Computed values

Within r2SCAN+D3(BJ), Mo3S3Se2Te in Cm, #8 is found to have an atomic volume of 20.0 Å³/atom. Within r2SCAN-L, SOI2 in P21/c, #14 (1 GPa) is found to have a calculated bandgap of 1.22 eV. Within MACE-MPA-0 (machine-learned potential), LiHfIrSi in F-43m is found to have an atomic volume of 14.6 Å³/atom. Na4Au2I5Cl in C2/m, #12 was studied in HSE12, where its calculated bandgap equals 2.31 eV. strontium lanthanum aluminate (SrLaAlO4) in I4mm, #107 was studied in DSH, where its calculated bandgap equals 5.86 eV. Within HSE06, Ba2CaRuSe6 in I4/m is found to have a largest atomic spin magnetic moment of 0.001 Bohr magnetons. In the lab, unstrained PdSn (Pnma) shows a volume of 18.74 Å³/atom (diffraction). PdSn in Pnma, #62 (+1.5% uniaxial strain parallel to [100]) was studied in PBEsol, where its atomic volume equals 19.0 Å³/atom. Within r2SCAN, Y3Ag4Al2 in C2/m, #12 is found to have a DOS within ~0.2 eV of EF of 0.602 states/eV per atom. La4PtSe3 in Cmmm, #65 (+0.5% uniaxial strain parallel to [010]) was studied in PET-OMAD-S (machine-learned potential), where its atomic volume equals 27.5 Å³/atom. As measured, unstrained Ag2GeTe3 (phase not stated) has a band gap of 0.25 eV (thermal gap, transport). Ag2GeTe3 in Cmc21 (-3% biaxial strain in the (100) plane) was studied in HSE06, where its calculated bandgap equals 0.79 eV. Within RPA@r2SCAN, WPd in P4/nmm, #129 is found to have a heat of formation of 0.13 eV/atom. Within PBEsol, TiAgCuAl in F-43m, #216 is found to have an elastic modulus C44 of 84.16 GPa and a Poisson's ratio from the Hill-averaged bulk and shear moduli of 0.366. Ti2Co5NiAl4 in I4/mmm, #139 was studied in rev-vdW-DF2, where its calculated bandgap equals 0.00 eV. Within HSE03, CoAgCu2 in Pmm2, #25 is found to have a net magnetization of 0.49 μB per atom. AgCu3In in P-1 was studied in MS-PBEl (remark: doubtful: it includes the strain energy of another functional's geometry), where its heat of formation equals 0.04 eV/atom. Within MS1, HfCo2NiGe2 in P-4m2 (remark: doubtful: it includes the strain energy of another functional's geometry) is found to have a heat of formation of -0.13 eV/atom. In the lab, HCl (Cmc21) at ambient pressure shows a volume of 19.77 Å³/atom (diffraction). Within SevenNet-0+D3(BJ) (machine-learned potential), HCl in Pnma (at 3 GPa) is found to have an atomic volume of 15.1 Å³/atom. Fr3CuAg2Sb2 in C2/m, #12 was studied in DSH, where its calculated bandgap equals 2.05 eV. Within rev-vdW-DF2, TaNb2MoS8 in Pmm2, #25 (-0.5% uniaxial strain parallel to [100]) is found to have a DOS within ~0.4 eV of EF of 0.590 states/eV per atom, an E_strain of 0.294 meV/atom and an axial stress under uniaxial loading (tensile positive) of -0.880 GPa. Cs4Ca4AsPSb2 in Aem2, #39 (3 GPa) was studied in PBEsol, where its atomic volume equals 34.2 Å³/atom. Zr3Ta5Si8 in Pm, #6 was studied in PET-MAD-S 1.6 (machine-learned potential), where its lowest q = 0 optical phonon frequency ν_opt (minus sign if imaginary) equals 93.56 1/cm. Experiment gives ZnSe (F-43m) a formation enthalpy of -163 kJ/mol (298 K). Within HSE06, wurtzite ZnSe in P63mc (started as wurtzite) (remark: doubtful: it includes the strain energy of another functional's geometry) is found to have a heat of formation of -0.86 eV/atom. Within AM05, Ba3As2P in P-62m, #189 is found to have a heat of formation of -1.12 eV/atom. Nb4VRh5 in P4/mmm, #123 (biaxial ε∥ = -1.5%, (001) plane) was studied in r2SCAN, where its atomic volume equals 14.9 Å³/atom. Ag4AlSnSb2 in P-4m2, #115 (at the lattice parameters of Ag4InSnSb2) was studied in rMS-RPBEl, where its DOS within ~0.2 eV of EF equals 0.329 states/eV per atom. Within PBEsol, PbHg2SeTe2 in Cm is found to have a heat of formation of -0.15 eV/atom. MnAg2 in C2/m (+1.5% biaxial strain in the (010) plane) was studied in PBEsol, where its a-axis lattice constant equals 9.134 Å, its length of lattice vector b equals 3.839 Å, its c lattice constant equals 5.744 Å, its volumetric mass density equals 9.412 g cm⁻³, its nearest-neighbor distance averaged over all atoms equals 2.756 Å and its d_min(Ag–first shell) equals 2.784 Å. Within PBEsol, CsCrO2 in Fd-3m, #227 is found to have a lowest q = 0 optical phonon frequency ν_opt (minus sign if imaginary) of -149.2 1/cm. Within PET-OMat-S (machine-learned potential), Ca2CoNi3P4 in P-4m2 is found to have a B0 of 119 GPa. ZrPt5Ag2 in I4/mmm, #139 was studied in EAM (force field) (remark: without LO-TO splitting), where its highest optical phonon frequency at Γ equals 203 1/cm. Within N12, BaGa2In2O7 in R32, #155 is found to have a calculated bandgap of 1.79 eV. In the lab, YCo (Cmcm) shows a = 4.106, b = 10.358, c = 3.906 Å (single-crystal and powder diffraction, on the paper's own axes). YCo in Cmcm, #63 (-2% uniaxial strain parallel to [100]) was studied in r2SCAN, where its a-axis lattice constant equals 4.020 Å, its length of lattice vector b equals 10.32 Å, its c lattice constant equals 3.848 Å, its volumetric mass density equals 6.151 g cm⁻³, its nearest-neighbor distance averaged over all atoms equals 2.536 Å and its d_min(Y–first shell) equals 2.857 Å.